{"formula": "Cd4HgSSe4", "sg": "Imm2", "case": "(100) surface, 8.6 Å film", "xc": "PBEsol", "ionization potential [eV]": 5.67}
{"formula": "Fe2PdAl2B2", "sg": "Cmmm, #65", "xc": "PET-OMat-S (machine-learned potential)", "formation energy from the elements [eV atom⁻¹]": -0.52}
{"formula": "EuPt2", "sg": "Fd-3m", "xc": "PBEsol", "unit-cell parameter a [Å]": 7.666, "measured": "a = 7.731 Å (diffraction)"}
{"formula": "BaCa2MgSi2O8", "sg": "P-3, #147", "case": "Ag_{Ca}, 1 in 6", "xc": "PBEsol+SOC", "total spin moment per cell [μ_B]": 0.936, "largest single-site spin moment (m_max) [μ_B]": 0.339, "maximum magnitude of the site-projected orbital moment [μ_B]": 0.017}
{"formula": "RbTlAu2I4", "sg": "I222", "case": "(010) surface, 8.5 Å film", "xc": "r2SCAN+rVV10", "γ_surf [J/m²]": 0.19}
{"formula": "Th4N2Bi2SO", "sg": "C222, #21", "xc": "r²SCAN", "hole effective mass mh* harmonically averaged over directions [m_0]": 0.254, "Voigt–Reuss–Hill shear modulus [GPa]": 31.09, "polycrystalline Young's modulus (Hill) [GPa]": 83.20, "mixing energy relative to Th2NBiO and Th2NBiS in the I-4m2 structure [meV per atom]": -23.40, "ν_VRH": 0.338, "longitudinal acoustic velocity (polycrystalline average) [km/s]": 3.556}
{"formula": "Cu2ZnHfS4", "sg": "P-42m, #111", "xc": "LDA", "formation energy from the elements [eV atom⁻¹]": -0.95}
{"formula": "ZrB2", "sg": "P-3m1, #164", "case": "Pd_{Zr}, 1 in 18", "xc": "r²SCAN", "N(E) within ~0.4 eV of EF [states/eV per atom]": 0.157}